First-principles data

* spinel CdGa2O4 (space group Fd-3m): DFT-PBE calculated widest DOS gap near the Fermi level E_F 1.552 eV, calculated occupied-unoccupied gap 1.552 eV; vs expt.: band gap = 3.5 eV (powder, diffuse reflectance)
* Bi3Sb3Se4Te5 (space group Cm): MACE-MPA-0+D3(BJ) (machine-learned potential) (remark: without LO-TO splitting) top zone-centre optical mode 180 cm^-1
* ZrTe2 (space group P-3m1, no. 164), 2D sheet, 4 layers thick: DFT (LDA) WF 5.16 eV
* delta-GaSe (space group P63mc, no. 186), 2D sheet, 2 layers thick: revPBE+D3(BJ) calculated band gap E_g 1.64 eV; vs expt.: GaSe (P63mc): band gap = 3.0 eV (film, 2 layers, 77 K, scanning tunnelling spectroscopy)
* zinc-blende ZnSe (space group F-43m): DFT-PBE unit-cell parameter a 5.737 Å; vs expt.: a = 5.67 Å (zincblende, 300 K)
* α-SnO (space group P4/nmm), Cl substituting for O, 1 in 16: DFT (LDA) density of states within about 0.4 eV of the Fermi energy 0.073 states/eV per atom
* rucklidgeite (Bi2PbTe4), 2D sheet, 1 monolayer: LAK calculated E_g (direct) 1.578 eV
* 2H-CuGaO2 (space group P63/mmc): DFT-PBE cell volume per atom 11.4 A^3/atom; vs expt.: CuGaO2 (R-3m): volume = 11.32 Å³/atom (diffraction)
* AlIn3B2P2As4 (space group C2): MACE-MPA-0+D3(BJ) (machine-learned potential) bulk modulus B_0 73 GPa
* PtZrSn2S4Se4, 2D sheet: DFT-PBEsol orientationally averaged effective hole mass (harmonic average) 0.416 m₀, highest Γ-point phonon frequency of the simulation cell 305.3 cm^-1
* LiScBi2O7 (space group C2): DFT-PBE calculated widest DOS gap near the Fermi level E_F 2.337 eV, calculated occupied-unoccupied gap 0.814 eV
* BiSbTeSe2, 2D sheet: DFT-PBE average nearest-neighbor distance 2.886 Å, height difference Δz between the highest and lowest atoms 7.457 Å, unit-cell parameter a 4.193 Å, length of lattice vector b 7.275 Å, avg. distance from Te to its 3 NNs 3.102 Å, avg. distance from Se to its 3 NNs 2.910 Å
* AlIn6 (space group C2/m, no. 12): DFT (LDA) density of states within about 0.2 eV of the Fermi energy 0.450 states/eV per atom
* Ta2LuYO8 (space group C2, no. 5), neutral Lu antisite on the Ta site (site 1 of 2), 24-atom supercell, elemental reference states: LAK (remark: doubtful: it includes the strain energy of another functional's geometry) energy of formation 4.50 eV
* TiHfS2Se2 (space group Cm, no. 8), 2D sheet, 1 monolayer: PBE+D3(BJ) ΔE_f -1.27 eV/atom
* Ga4InAs5(11-20) slab (space group R3m, no. 160), 6.1 Å slab: DFT-PBEsol EA 4.78 eV
* TlNi2Se2(101) slab (space group I4/mmm, no. 139), 11.0 Å slab: DFT-PBE WF 4.77 eV
* IrLaSi3 (space group I4mm, no. 107), neutral Ir antisite on the Si site (5-fold site), cell size N_atoms = 25: rSCAN density of states within about 0.4 eV of the Fermi energy 0.327 states/eV per atom
* Zr2TiHfO8 (space group Fmm2, no. 42), substitutional P impurity at the O site (4-fold site), 1 of 16 replaced: r²SCAN+D3(BJ)-ATM M_tot per cell 1 μB, max. atomic spin moment m_s 0.356 μB
* ZnLi15Si8 (space group R3m, no. 160): DFT-PBEsol unit-cell parameter a 8.600 Å, cell parameter along the c axis 18.01 Å
* Li2PdGa (space group F-43m), (110) surface, 12.8 Å film: DFT-PBEsol surface energy σ 1.06 J/m^2
* hexagonal VSi2(0001) slab, 4.2 Å slab: DFT-PBEsol surface energy σ 2.34 J/m^2
* PtTiSe2Te2 (space group Pm, no. 6), substitutional P impurity at the Se site (next to 1 Pt and 2 Ti), 1 of 8 replaced: r²SCAN+D3(BJ) density of states within about 0.4 eV of the Fermi energy 0.228 states/eV per atom
* LaNi2Si2 (space group I4/mmm), (100) surface, 6.1 Å film: DFT-PBE WF 3.69 eV